MnV2TeO7 (P-1): calculated and measured properties

Volume
- calculated, r2SCAN: 12.96 Å³/atom
- calculated, r2SCAN+U: 13.13 Å³/atom
- measured: 13.02 Å³/atom (295 K, diffraction)